PET-MAD-S 1.6 (machine-learned potential) run on orthorhombic In8SeSTe6 (space group Cmm2) finished: atomic volume = 31.8 Å³/atom
GGA-PBE run on YInN2 (space group R-3m), at 1.5 GPa finished: atomic volume = 13.9 Å³/atom
GGA-PBEsol run on Sr2NbPbO6 (space group P4/mmm) finished: volumetric mass density = 6.486 g/cm^3, nearest-neighbor distance averaged over all atoms = 2.206 Å, a = 4.166 Å, lattice parameter c = 8.428 Å, mean distance d_avg of the 6 nearest atoms from the Nb site = 2.027 Å
PET-OMat-S (machine-learned potential) run on BaBi2 (space group Cmcm) (remark: without LO-TO splitting) finished: highest Γ-point phonon frequency = 105 cm⁻¹
mBJ run on monoclinic Sc4GaAl3N8 (space group Pm) finished: hole effective mass (harmonic mean over directions) = 0.449 m₀
PET-OMat-S (machine-learned potential) run on rhombohedral TaNb3Co8 (space group R3m), biaxial ε∥ = -2%, (0001) plane finished: energy difference ΔE with respect to the unstrained lattice = 14.39 meV/atom, average in-plane stress (tensile positive) = -9.366 GPa
rev-vdW-DF2 run on orthorhombic SnGeSSe (space group Pmn2_1) finished: atomic volume = 24.0 Å³/atom
GW (G0W0@PBE) run on Al2PAs (space group P-4m2) finished: computed smallest direct gap = 2.119 eV
GGA-PBE run on LaTiO3 (space group P3m1) finished: atomic volume = 13.5 Å³/atom; vs experiment: LaTiO3 (Pm-3m): volume 12.05 Å³/atom (diffraction)
HSE06 run on trigonal In3P2As (space group P3m1) finished: computed Eg = 0.83 eV
GGA-PBEsol run on orthorhombic NbW2Mo2 (space group Fmm2), biaxial ε∥ = -0.75%, (001) plane finished: near-Fermi-level density of states (DOS, window half-width ≈ 0.2 eV) = 0.474 states/eV per atom, energy difference ΔE with respect to the unstrained lattice = 2.770 meV/atom, average in-plane stress (tensile positive) = -3.493 GPa
HSE06@PBE run on ZnSiN2 (space group P3m1), -0.75% biaxial strain in the (0001) plane finished: computed smallest direct gap = 2.296 eV